First-principles data

crystal  symmetry  system  functional  remark  calculated lowest direct band-gap energy E_dir [eV]  lab value
Al2GaSb3  P3m1, trigonal  -  HSE06@PBE  -  1.134  -
PbSnO2  Cm, monoclinic  -  HSE06@PBE  -  2.225  -
ZnCdTe2  P-4m2, tetragonal  -  PBE0  -  2.459  -
zirconium orthosilicate (ZrSiO4)  F-43m, cubic  pressurized to 1.5 GPa  HSE06@PBE  -  6.499  -
GaInS2  -  2D sheet  PBEsol  -  2.164  -
GaInO3  R-3, rhombohedral  under uniaxial strain of +1.6% in the [0001] direction  TASK  -  3.440  unstrained GaInO3 (β-Ga2O3 type, C2/m): band gap = 3.3 eV (approximate)
NbTaS5  Pmm2, orthorhombic  -  PBE0@PBE  -  2.596  -
NbTi2YO8  I-4, tetragonal  -  r2SCAN  -  2.863  -
MoTiS3Se  P3m1, trigonal  -  GFN1-xTB (tight binding)  doubtful: it relaxed to a cell whose proportions differ from the given one's by over 8%  0.357  -
orthorhombic germanium monosulfide  -  -  LDA  -  1.046  smallest direct gap = 1.7 eV (single crystal, 20 K, photoreflectance)
GaIn3S4  -  2D sheet  r²SCAN+D3(BJ)  -  2.182  -
Bi2S2ICl  Pmn21, orthorhombic  -  LDA  -  1.804  -
Zn2Cd2S3Se  P3m1, trigonal  under biaxial strain of +0.5% in the (0001) plane  B3LYP  -  2.193  -
MgS2  P63/mmc, hexagonal  -  PBEsol+D3(BJ)  -  0.951  -
TiSnBa2O6  Amm2, orthorhombic  -  PBE0  -  4.933  -
marcasite-type FeSe2  Pnnm  -1% biaxial strain in the (010) plane  GW (G₀W₀@PBE)  -  0.864  -